crystal, space group, case, measured, method, remark, result
1T-VS2, -, "biaxial ε_∥ = -1.5%, (10-10) plane", -, r²SCAN+D3(BJ), -, "D(E) averaged from about 0.2 eV below to about 0.2 eV above E_F 0.708 states/eV per atom; mean Fermi velocity ⟨v_F⟩ 3.237 10⁵ m/s; strain energy 3.316 meV/atom; average in-plane normal stress (+ tensile, − compressive) -2.122 GPa"
CsUAgSe3, Cmcm, -, -, DFT-PBEsol, -, D(E) averaged from about 0.4 eV below to about 0.4 eV above E_F 1.011 states/eV per atom; spin polarisation of the electronic states near the Fermi level 99.09 %; largest on-site spin moment 1.932 μB
Ba3OS2, P-3m1, "P3m1-ordered, unlike-pair fraction 17%", -, DFT-r2SCAN, -, calculated bandgap 2.44 eV
Pb2Sb2S3Po2, P-3m1, -, -, DFT-HSE06, -, calculated bandgap 0.33 eV
Mg5HgSTe5, Pmm2, at the lattice parameters of Cd5HgSTe5, -, TPSSh, -, calculated min. direct gap 1.917 eV
Ti3S4SeTe, P3m1, -, -, HSE12, -, calculated bandgap 0.00 eV
La2Zr2O7 pyrochlore, -, at 6 GPa, La2Zr2O7 (Fd-3m) at ambient pressure: volume 14.26 Å³/atom (diffraction), vdW-DF-cx, -, volume per atom 13.7 Å^3/atom
CuAgAl2S3Te, Cm, -, -, DFT-PBEsol, -, volume per atom 21.2 Å^3/atom
YBiC3N6, Cm, -, -, vdW-DF-C09, doubtful, electron band mass 0.80 m0
InGa7Te2Se6, P3m1, at 4 GPa, -, r²SCAN+D3(BJ), -, length of lattice vector a 3.774 Å; c lattice constant 31.20 Å; density 5.746 g cm⁻³; mean NN distance 2.459 Å; distance from tellurium to the closest atom in its first coordination shell 2.571 Å; maximum first-shell Te–neighbour separation r_max 2.728 Å
Pb2SnSTe2, I4/mmm, at 1.5 GPa, -, PET-MAD-S 1.6 (machine-learned potential), -, volume per atom 30.9 Å^3/atom
Co5Mo3, P4/mmm, -, -, DFT-r2SCAN, not the ground state, density 9.604 g cm⁻³; mean NN distance 2.524 Å; length of lattice vector a 3.047 Å; c lattice constant 10.85 Å; average nearest-neighbor distance at the 8-coordinate Co site 2.535 Å
CoPt7, Fm-3m, -, -, DFT (LDA), doubtful, magnetic moment per atom 0.44 μB per atom
As2STe2, P2/m, -, -, r²SCANh, -, calculated min. direct gap 0.632 eV
cubic Pt3Al, -, "biaxial ε_∥ = +1.6%, (110) plane", -, MEAM (force field), -, "strain energy 8.049 meV/atom; average in-plane normal stress (+ tensile, − compressive) 5.509 GPa"
Mn2Ir4InAl, P4/mmm, -, -, PET-OMat-S (machine-learned potential), without LO-TO splitting, maximum zone-center phonon frequency (no LO-TO splitting) 326 1/cm